DFT results

| compound | symmetry | case | method | result | measured |
|---|---|---|---|---|---|
| BeCdSSe | No. 156 | under biaxial strain of -1.5% in the (0001) plane | PBEsol | unit cell dimension a 3.740 Å; lattice parameter c 6.632 Å; mass density 4.804 g cm⁻³; mean nearest-neighbour (NN) spacing 2.275 Å; minimum distance from Se to its nearest neighbors 2.192 Å; longest Se–neighbour distance in the first coordination sphere 2.192 Å | - |
| Pb2SnSe2Te | I4/mmm | - | r²SCAN | unit cell dimension a 4.417 Å; lattice parameter c 18.72 Å; mass density 7.447 g cm⁻³; mean nearest-neighbour (NN) spacing 3.078 Å | - |
| hexagonal gallium nitride | - | under biaxial strain of +0.8% in the (11-20) plane | PBEsol | unit cell dimension a 3.198 Å; lattice parameter c 5.227 Å; mass density 6.046 g cm⁻³; mean nearest-neighbour (NN) spacing 1.951 Å; minimum distance from N to its nearest neighbors 1.951 Å; longest N–neighbour distance in the first coordination sphere 1.963 Å | unstrained GaN (wurtzite, P63mc): density = 6.15 g/cm³; unstrained GaN (α, P63mc): a = 3.189, c = 5.184 Å |
| SiC (silicon carbide) | No. 156 | - | PBEsol | unit cell dimension a 3.081 Å; lattice parameter c 7.831 Å; mass density 3.103 g cm⁻³; mean nearest-neighbour (NN) spacing 1.795 Å; minimum distance from C to its nearest neighbors 1.605 Å; longest C–neighbour distance in the first coordination sphere 1.890 Å | SiC (α (hexagonal), P63mc): density = 3.21 g/cm³ |
| δ-TiH2 | Fm-3m | at 4 GPa | PBEsol | unit cell dimension a 4.340 Å; mass density 4.054 g cm⁻³; mean nearest-neighbour (NN) spacing 1.879 Å; minimum distance from H to its nearest neighbors 1.879 Å; longest H–neighbour distance in the first coordination sphere 1.879 Å; ΔV/V_0 -2.469 % | TiH2 (fcc, Fm-3m) at ambient pressure: a = 4.458 Å (X-ray diffraction), density = 3.75 g/cm³ |
| CuAl3 | No. 139 | - | PBEsol | unit cell dimension a 3.894 Å; lattice parameter c 7.788 Å; mass density 4.063 g cm⁻³; mean nearest-neighbour (NN) spacing 2.754 Å | - |
| antifluorite potassium sulfide | - | under 4 GPa | PBEsol | unit cell dimension a 6.974 Å; mass density 2.159 g cm⁻³; mean nearest-neighbour (NN) spacing 3.020 Å; minimum distance from K to its nearest neighbors 3.020 Å; longest K–neighbour distance in the first coordination sphere 3.020 Å; ΔV/V_0 -13.19 % | K2S (Fm-3m) at ambient pressure: density = 1.74 g/cm³; K2S (anti-fluorite, Fm-3m) at ambient pressure: a = 7.406 Å (298 K) |
| CsCl-type LaCd | - | under 3 GPa | PBEsol | unit cell dimension a 3.791 Å; mass density 7.658 g cm⁻³; mean nearest-neighbour (NN) spacing 3.283 Å; minimum distance from La to its nearest neighbors 3.283 Å; longest La–neighbour distance in the first coordination sphere 3.283 Å; ΔV/V_0 -5.204 % | LaCd (Pm-3m) at ambient pressure: a = 3.91 Å (diffraction) |
| Sn2GeSi | No. 115 | +2% axial strain in the [001] direction | r²SCAN | unit cell dimension a 4.269 Å; lattice parameter c 6.181 Å; mass density 4.983 g cm⁻³; mean nearest-neighbour (NN) spacing 2.628 Å; minimum distance from Ge to its nearest neighbors 2.651 Å; longest Ge–neighbour distance in the first coordination sphere 2.651 Å | - |
| Heusler YPd2Sn | - | - | PBEsol | unit cell dimension a 6.693 Å; mass density 9.314 g cm⁻³; mean nearest-neighbour (NN) spacing 2.898 Å | a = 6.716 Å (polycrystal, powder X-ray diffraction) |
| Cu | Fm-3m | - | PBEsol | unit cell dimension a 3.564 Å; mass density 9.322 g cm⁻³; mean nearest-neighbour (NN) spacing 2.520 Å; minimum distance from Cu to its nearest neighbors 2.520 Å; longest Cu–neighbour distance in the first coordination sphere 2.520 Å | a = 3.61 Å (cubic), density = 8.9 g/cm³ (fcc, 298 K) |
| Al2PAs | No. 115 | under biaxial strain of -1% in the (001) plane | PBEsol | unit cell dimension a 3.901 Å; lattice parameter c 5.626 Å; mass density 3.100 g cm⁻³; mean nearest-neighbour (NN) spacing 2.391 Å; minimum distance from As to its nearest neighbors 2.434 Å; longest As–neighbour distance in the first coordination sphere 2.434 Å | - |